Calculated properties

InHfF5 (Imm2) | mTASK | calculated E_gap: 5.7 eV
ScZn2Al (P4/mmm), on the lattice of ScZn2Ga | r²SCAN | calculated E_gap: 0.0 eV
NiSc2SiO6 (R-3) | PBEsol+U | calculated E_gap: 4.0 eV
Pb2Fe2OS2F2 (I4/mmm), P = 2 GPa | HSE06 (remark: doubtful) | calculated E_gap: 1.5 eV
CsCl-type RuSi (Pm-3m) | HISS | calculated E_gap: 0.0 eV; vs measured: RuSi (P213): band gap = 0.26 eV (electrical transport)
ordered Ga0.5Al0.5Sb (R3m) | GLLB-SC | calculated E_gap: 0.6 eV
ferroelectric LiNbO3, -1% (0001) biaxial strain | HSE06 | calculated E_gap: 5.0 eV; vs measured: LiNbO3 (R3c): optical gap = 3.95 eV (taking the gap as indirect, at an unstated temperature, by optical absorption, on a near-stoichiometric single crystal)
CdZn5S4Se2 (P3m1), in the unit cell of MgZn5S4Se2 | DD-PBE0 | calculated E_gap: 2.1 eV
Ag2CdGeTe3Se (Cm) | PBE0 | calculated E_gap: 1.1 eV
Zr4CN (Cmmm), -1% (010) biaxial strain | HSE06 | calculated E_gap: 0.0 eV
Ga2S2BrI (Pmm2) | LDA | calculated E_gap: 0.7 eV
ordered Al1.5Ga0.5O3 (Pc) | HISS | calculated E_gap: 7.6 eV; vs measured: Al1.5Ga0.5O3 (alloy, R-3c): band gap = 7.88 eV (film, XPS energy-loss onset)
Cd5Sn3Se8 (R-3m) | HSE06 | calculated E_gap: 0.0 eV
SrCu2SiS3Se (P1), -0.8% biaxial strain in the (001) plane | HSE06 | calculated E_gap: 2.6 eV
hcp Lu | HSE12 | calculated E_gap: 0.0 eV; vs measured: band gap = 0 eV (a metal, no gap)
Ni6SnPb (Cmmm) | TM | calculated E_gap: 0.0 eV